Co2VGa (Fm-3m) by PET-OMat (a learned potential that was trained on PBE), at its own relaxed structure and not DFT's → atomic volume 12.0 Å³ per atom [measured: volume = 12.08 Å³/atom (diffraction)]
hexagonal YMnO3 (P6_3cm) by revPBE+D3 → atomic volume 12.4 Å³ per atom [measured: volume = 12.52 Å³/atom (200 K, diffraction)]
monoclinic Ga2O3, using the r²SCAN-relaxed structure by r²SCAN with independent particles and G0W0's gap → optical dielectric constant 3.32 [measured: electronic permittivity = 3.57 (β)]
B2 YCu by vdW-DF3-opt2 → atomic volume 20.5 Å³ per atom
chalcopyrite LiGaTe2 (I-42d), on the r2SCAN+rVV10 structure by evGW0 → calculated band gap 3.09 eV [measured: band gap = 2.41 eV (chalcopyrite, single crystal, 298 K)]
A15 Nb3Ge by BLYP → lattice parameter a 5.237 angstrom [measured: a = 5.174 Å (A15)]
Mn2SiO4 (Pnma) by DFT-PBEsol → lattice parameter a 10.439 angstrom, cell parameter along the b axis 6.209 angstrom, c-axis lattice parameter 4.876 angstrom [measured: a = 10.599, b = 6.253, c = 4.901 Å (neutron powder diffraction, on the paper's own axes)]
α-MnS by r²SCAN+rVV10 → calculated band gap 1.65 eV
n = 2 Ruddlesden–Popper Sr3Ti2O7 by vdW-DF2 → atomic volume 13.8 Å³ per atom [measured: volume = 12.92 Å³/atom (diffraction)]
NaGe3P3 (Pmc21) by r²SCAN-L → ΔEf -0.22 eV per atom
InI (Cmcm), based on the r²SCAN-rVV10 crystal structure by DFT-HSE06 → calculated band gap 1.41 eV
EuTiO3 (Pm-3m) by r²SCAN0 → aggregate shear modulus 131 GPa, effective isotropic Young modulus Y 324 GPa, ν (polycrystalline) 0.241, stiffness matrix element C11 385 GPa, stiffness matrix element C12 121 GPa, stiffness matrix element C13 121 GPa [measured: Young's modulus = 280 GPa (from the resonant ultrasound elastic moduli of Li et al.), C11 = 307.2 GPa (cubic perovskite, single crystal, 288 K, resonant ultrasound spectroscopy), C12 = 107.1 GPa (at 288 K, by resonant ultrasound spectroscopy, on a single crystal)]
PbB4O7 (Pmn2_1) by DFT-r2SCAN → atomic volume 8.6 Å³ per atom [measured: volume = 8.58 Å³/atom (293 K, diffraction)]
rocksalt InTe by DFT (LDA) (remark: without LO-TO splitting) → highest-frequency Γ mode without LO–TO splitting 93 cm^-1
wolframite-type InTaO4 by optB88-vdW → compression modulus 174 GPa [measured: bulk modulus = 179 GPa (wolframite)]
ZnCo2O4 (Fd-3m) by B3LYP → atomic volume 9.6 Å³ per atom
1T-SnSe2 (P-3m1) by vdW-DF-cx → ΔEf -0.34 eV per atom [measured: formation enthalpy = -124.7 kJ/mol (298 K)]
CrCl2 (Pnnm) by rev-vdW-DF2 → lattice parameter a 5.874 angstrom, cell parameter along the b axis 6.577 angstrom, c-axis lattice parameter 3.411 angstrom [measured: a = 6.621, b = 5.957, c = 3.48 Å (diffraction, on the paper's own axes)]
GdAlO3 perovskite by optB88-vdW (remark: in its own antiferromagnetic order) → net magnetic moment μ 0.00 μB/atom
Li2PbGeS4 (I-42m) by DFT-HSE06 → ΔEf -0.89 eV per atom
CsLiSO4 (Pnma) by DFT-r2SCAN → lattice parameter a 8.661 angstrom, cell parameter along the b axis 5.458 angstrom, c-axis lattice parameter 9.562 angstrom [measured: a = 8.82, b = 5.456, c = 9.456 Å (diffraction, on the paper's own axes)]
LBO (LiB3O5), using the r²SCAN-relaxed structure by G₀W₀@PBE → calculated minimum direct band gap 9.73 eV [measured: band gap = 7.78 eV (298 K, direct)]
inverse Heusler Fe2CoGa by PBE0 (remark: in its own antiferromagnetic order) → net magnetic moment μ 0.00 μB/atom [measured: Fe2CoGa (L2_1, Fm-3m): saturation moment per atom = 1.27 μB]
CaNb2O6 (Pbcn), using the r²SCAN-relaxed structure by DD-r²SCANH with spin-orbit coupling → calculated band gap 6.23 eV